First-principles data

crystal & space group & system & lab value & method & remark & cell volume per atom [Å3/atom] \\
\hline
ZnPbO$_2$ & P4mm & - & - & LDA & doubtful: it relaxed to a cell whose proportions differ from the given one's by over 8% & 14.6 \\
ordered Hf$_{0.5}$Zr$_{0.5}$O$_2$ & P2$_1$/m & - & - & PET-OMat-S (machine-learned potential) & - & 11.9 \\
wurtzite InP & P6$_3$mc & +0.8% uniaxial strain along [1-100] & unstrained InP (F-43m): volume = 25.03 Å³/atom (diffraction) & Vashishta (force field) & - & 25.9 \\
MnPtSb & F$\bar{4}$3m & - & volume = 19.81 Å³/atom (diffraction) & PBEsol & - & 19.3 \\
vacancy-ordered double perovskite Cs2SnCl6 & Fm-3m & +1.2% biaxial strain in the (001) plane & unstrained Cs2SnCl6 (Fm-3m): volume = 30.78 Å³/atom (diffraction) & r2SCAN & - & 32.4 \\
Ti4Al2CN & P-3m1 & - & - & LDA & - & 12.9 \\
β-TaNO & P2$_1$/c & +1.6% biaxial strain in the (010) plane & unstrained TaNO (P21/c): volume = 10.76 Å³/atom (diffraction) & LDA & - & 10.6 \\
gamma-Si$_3$N$_4$ & - & -1.5% biaxial strain in the (001) plane & unstrained Si3N4 (P63/m): volume = 10.40 Å³/atom (295 K, diffraction) & r2SCAN & - & 8.1 \\
RuSbS & P2$_1$/c & - & - & PET-OMAD-S (machine-learned potential) & - & 18.1 \\
Al7PAs6 & Imm2 & +0.5% biaxial strain in the (001) plane & - & PBE & - & 23.3 \\
Mg$_3$O$_2$S & P$\bar{3}$m1 & - & - & revPBE & - & 12.5 \\
ordered Ga$_{0.5}$Al$_{0.5}$BN$_2$ & Cm & +2.4% biaxial strain in the (001) plane & - & PBEsol & - & 8.6 \\
Cd$_5$HgS$_6$ & P$\bar{3}$m1 & - & - & MACE-MPA-0 (machine-learned potential) & - & 21.1 \\
eta-Cu$_2$In & - & at 7.5 GPa & - & r2SCAN & - & 14.1 \\
CdHgZn3S5 & R3m & - & - & LDA & - & 21.2 \\
Zn$_3$SeTe$_2$ & I4/mmm & - & - & PET-OMAD-S (machine-learned potential) & - & 21.4 \\
Cs2SnZnBr6 & I4/m & - & - & PET-OMat-S+D3(BJ) (machine-learned potential) & - & 34.2 \\
rhombohedral Bi & R$\bar{3}$m & - & volume = 35.38 Å³/atom (diffraction) & r2SCAN & - & 36.7 \\
Pb$_3$Ge$_5$ & P3m1 & - & - & SevenNet-l3i5 (machine-learned potential) & doubtful: it relaxed to a cell whose proportions differ from the given one's by over 8% & 30.0 \\
RbAlF$_4$ & P4/mbm & - & volume = 13.84 Å³/atom (diffraction) & PET-MAD-S 1.6 (machine-learned potential) & - & 13.7 \\
TaSiGe$_2$ & P$\bar{4}$m2 & - & - & PET-OMat-S (machine-learned potential) & - & 23.4 \\
NaHF$_2$ & R$\bar{3}$m & - & volume = 11.98 Å³/atom (diffraction) & PBEsol & - & 12.1 \\
HgTiNSb & P3m1 & - & - & MACE-MPA-0 (machine-learned potential) & doubtful: it relaxed to a cell whose proportions differ from the given one's by over 8% & 26.5 \\
RuSn$_2$ & I4/mcm & at 20 GPa & RuSn2 (I4/mcm) at ambient pressure: volume = 19.37 Å³/atom (diffraction) & SCAN & - & 17.2 \\